Computed values

* C2HgN2 in I-42d, at 1 GPa: r2SCAN+D3(BJ) lattice constant a 9.361 Å, lattice constant c 8.507 Å, density 4.502 g/cm³, mean distance to the nearest neighbour 1.329 Å, shortest distance from Hg to its first shell of neighbours 2.026 Å, longest distance from Hg to its first shell of neighbours 2.026 Å [experimental value: C2HgN2 (F1_1 type, I-42d) at ambient pressure: a = 9.71, c = 8.94 Å; C2HgN2 (tetragonal, I-42d) at ambient pressure: density 3.996 g/cm³ (298 K)]
* YRh2Sn in #139: DFT-r2SCAN lattice constant a 4.495 Å, lattice constant c 7.126 Å, density 9.536 g/cm³, mean distance to the nearest neighbour 2.868 Å, shortest distance from Sn to its first shell of neighbours 2.868 Å, longest distance from Sn to its first shell of neighbours 3.563 Å
* Cs2KCo3Se6 in #12, +1.2% biaxial strain in the (100) plane: DFT-HSE06 lattice constant a 6.385 Å, lattice constant b 11.26 Å, lattice constant c 8.087 Å, density 5.689 g/cm³, mean distance to the nearest neighbour 2.684 Å, shortest distance from Se to its first shell of neighbours 2.435 Å
* ordered Ga0.5Al0.5P in #115, at 3 GPa: DFT-r2SCAN lattice constant a 3.824 Å, lattice constant c 5.400 Å, density 3.336 g/cm³, mean distance to the nearest neighbour 2.340 Å, shortest distance from Ga to its first shell of neighbours 2.342 Å, longest distance from Ga to its first shell of neighbours 2.342 Å
* wurtzite ZnO in #186, -1% uniaxial strain along [11-20]: DFT-r2SCAN lattice constant a 3.238 Å, lattice constant c 5.226 Å, density 5.737 g/cm³, mean distance to the nearest neighbour 1.968 Å, shortest distance from Zn to its first shell of neighbours 1.968 Å, longest distance from Zn to its first shell of neighbours 1.976 Å [experimental value: unstrained ZnO (wurtzite, P63mc): a = 3.249, c = 5.205 Å (synthetic); unstrained ZnO (zincite, P63mc): density 5.6 g/cm³]
* tungstenite (WS2) in #194, -1.5% uniaxial strain along [1-100]: r2SCAN+D3(BJ) lattice constant a 3.136 Å, lattice constant c 12.42 Å, density 7.713 g/cm³, mean distance to the nearest neighbour 2.393 Å, shortest distance from W to its first shell of neighbours 2.393 Å, longest distance from W to its first shell of neighbours 2.405 Å [experimental value: unstrained WS2 (P63/mmc): density 7.4 g/cm³; unstrained WS2 (tungstenite, P63/mmc): a = 3.154, c = 12.362 Å]
* CdO in #194: DFT-r2SCAN lattice constant a 3.866 Å, lattice constant c 4.734 Å, density 6.959 g/cm³, mean distance to the nearest neighbour 2.232 Å, mean distance from Cd to its 5 nearest neighbours 2.286 Å [experimental value: CdO (cubic, Fm-3m): density 8150 kg/m³ (298 K)]
* AsNS2F6 in #12, at 1 GPa: r2SCAN+D3(BJ) lattice constant a 9.279 Å, lattice constant b 6.164 Å, lattice constant c 5.140 Å, density 3.017 g/cm³, mean distance to the nearest neighbour 1.664 Å, shortest distance from As to its first shell of neighbours 1.735 Å [experimental value: AsNS2F6 (C2/m): a = 9.554, b = 6.597, c = 5.302 Å (single crystal, 293 K, single-crystal X-ray diffraction, on the paper's own axes); AsNS2F6 (monoclinic, C2/m) at ambient pressure: density 2.66 g/cm³ (single crystal, 293 K, X-ray density, X-ray diffraction)]
* GaAl3N3P in Cm, -1.5% biaxial strain in the (010) plane: DFT-r2SCAN lattice constant a 11.99 Å, lattice constant b 3.343 Å, lattice constant c 5.652 Å, density 3.685 g/cm³, mean distance to the nearest neighbour 1.950 Å, shortest distance from P to its first shell of neighbours 2.186 Å
* NaLaSe2 in P-3m1: DFT-r2SCAN lattice constant a 4.293 Å, lattice constant c 7.337 Å, density 4.535 g/cm³, mean distance to the nearest neighbour 3.053 Å
* CdZn2Te3 in #20: DFT-r2SCAN lattice constant a 6.279 Å, lattice constant b 18.72 Å, lattice constant c 6.258 Å, density 5.652 g/cm³, mean distance to the nearest neighbour 2.682 Å
* SnSiGe2 in Pmc21: DFT-PBEsol lattice constant a 4.085 Å, lattice constant b 7.115 Å, lattice constant c 6.763 Å, density 4.934 g/cm³, mean distance to the nearest neighbour 2.457 Å
* TaNb2Mn in #71: DFT-r2SCAN lattice constant a 3.167 Å, lattice constant b 4.426 Å, lattice constant c 9.197 Å, density 10.86 g/cm³, mean distance to the nearest neighbour 2.700 Å
* ordered AuBr0.5I0.5 in #113, -0.5% uniaxial strain along [110]: r2SCAN+D3(BJ) lattice constant a 4.237 Å, lattice constant c 13.28 Å, density 8.369 g/cm³, mean distance to the nearest neighbour 2.520 Å, shortest distance from I to its first shell of neighbours 2.613 Å, longest distance from I to its first shell of neighbours 2.613 Å
* Li6YLuAs4 in C2/m, +2% biaxial strain in the (100) plane: DFT-HSE06 lattice constant a 15.27 Å, lattice constant b 4.281 Å, lattice constant c 7.413 Å, density 4.742 g/cm³, mean distance to the nearest neighbour 2.643 Å, shortest distance from As to its first shell of neighbours 2.551 Å
* CaAuZn3 in I4mm: DFT-r2SCAN lattice constant a 4.137 Å, lattice constant c 11.24 Å, density 7.480 g/cm³, mean distance to the nearest neighbour 2.659 Å
* MgZnSe2 in P3m1, at 1.5 GPa: DFT-r2SCAN lattice constant a 4.065 Å, lattice constant c 6.671 Å, density 4.308 g/cm³, mean distance to the nearest neighbour 2.465 Å, shortest distance from Se to its first shell of neighbours 2.438 Å, longest distance from Se to its first shell of neighbours 2.559 Å
* Na3CrH6 in #148: DFT-r2SCAN lattice constant a 5.437 Å, lattice constant c 13.13 Å, density 1.883 g/cm³, mean distance to the nearest neighbour 1.889 Å
* r-BN in #160, at 4.5 GPa: r2SCAN+rVV10 lattice constant a 2.493 Å, lattice constant c 8.997 Å, density 2.553 g/cm³, mean distance to the nearest neighbour 1.439 Å, shortest distance from N to its first shell of neighbours 1.439 Å, longest distance from N to its first shell of neighbours 1.439 Å [experimental value: BN (r-BN, R3m) at ambient pressure: a = 2.504, c = 10 Å (298 K, X-ray structural analysis); BN (rhombohedral, R3m) at ambient pressure: density 2.25 g/cm³]
* Au2Ga2Sn in #164: DFT-r2SCAN lattice constant a 4.282 Å, lattice constant c 6.596 Å, density 10.34 g/cm³, mean distance to the nearest neighbour 2.667 Å
* Al3NPSb in Cm: DFT-r2SCAN lattice constant a 12.56 Å, lattice constant b 3.718 Å, lattice constant c 5.255 Å, density 3.686 g/cm³, mean distance to the nearest neighbour 2.120 Å, mean distance from Sb to its 4 nearest neighbours 2.615 Å
* ScIn2AlN4 in #38, at 12 GPa: DFT-r2SCAN lattice constant a 3.327 Å, lattice constant b 6.774 Å, lattice constant c 9.234 Å, density 5.707 g/cm³, mean distance to the nearest neighbour 1.965 Å, shortest distance from Sc to its first shell of neighbours 2.011 Å
* Rb2TeO2F4 in I4/m: DFT-r2SCAN lattice constant a 5.925 Å, lattice constant c 9.803 Å, density 3.924 g/cm³, mean distance to the nearest neighbour 2.129 Å
* Cu2ZrTe3 in C2/m, at 2 GPa: DFT-r2SCAN lattice constant a 20.24 Å, lattice constant b 4.043 Å, lattice constant c 7.237 Å, density 6.816 g/cm³, mean distance to the nearest neighbour 2.609 Å, shortest distance from Zr to its first shell of neighbours 2.759 Å
* ordered Ba0.5Ca0.5N2 in #5: DFT-r2SCAN lattice constant a 6.657 Å, lattice constant b 4.171 Å, lattice constant c 6.921 Å, density 4.159 g/cm³, mean distance to the nearest neighbour 1.640 Å, mean distance from Ba to its 10 nearest neighbours 2.875 Å
* InB4N5 in #44: DFT-r2SCAN lattice constant a 2.704 Å, lattice constant b 14.03 Å, lattice constant c 3.871 Å, density 5.157 g/cm³, mean distance to the nearest neighbour 1.624 Å
* Ba2SrMg2As4 in #12: DFT-r2SCAN lattice constant a 16.83 Å, lattice constant b 4.608 Å, lattice constant c 7.116 Å, density 4.585 g/cm³, mean distance to the nearest neighbour 2.830 Å, β of the conventional cell 111.1 °
* ordered In0.5Al0.5S in #2: DFT-PBEsol lattice constant a 5.881 Å, lattice constant b 6.336 Å, lattice constant c 6.350 Å, density 3.680 g/cm³, mean distance to the nearest neighbour 2.432 Å
* ScZrTaO6 in #102, +2.4% biaxial strain in the (001) plane: DFT-HSE06 lattice constant a 4.907 Å, lattice constant c 9.372 Å, density 6.081 g/cm³, mean distance to the nearest neighbour 2.021 Å, shortest distance from Zr to its first shell of neighbours 2.086 Å, longest distance from Zr to its first shell of neighbours 2.143 Å
* Li3CrMo2O6 in C2/m: DFT-PBEsol (remark: not the ground state) lattice constant a 4.813 Å, lattice constant b 8.554 Å, lattice constant c 5.342 Å, density 5.696 g/cm³, mean distance to the nearest neighbour 1.995 Å, β of the conventional cell 107.0 °
* LaCu2BiO2Se2 in #99: DFT-HSE06 lattice constant a 3.994 Å, lattice constant c 8.916 Å, density 7.764 g/cm³, mean distance to the nearest neighbour 2.414 Å, shortest distance from O to its first shell of neighbours 2.303 Å, longest distance from O to its first shell of neighbours 2.391 Å
* Hf2In2N in #166, at 12 GPa: DFT-r2SCAN lattice constant a 3.152 Å, lattice constant c 29.91 Å, density 11.63 g/cm³, mean distance to the nearest neighbour 2.416 Å, shortest distance from N to its first shell of neighbours 2.207 Å, longest distance from N to its first shell of neighbours 2.207 Å